DFT results

Ru [#229]; PBE; atomic volume 14.2 Å3/atom [experimental value: Ru (P63/mmc): volume 13.55 Å³/atom (diffraction)]
Ba2ZrTiO6 [#123], uniaxial [110] strain of -3%; PBEsol; atomic volume 13.3 Å3/atom
HfNb3N4 [#166]; PET-MAD-S 1.6 (machine-learned potential); atomic volume 11.0 Å3/atom
Ge3Si3P8 [P-6]; PBEsol; atomic volume 22.1 Å3/atom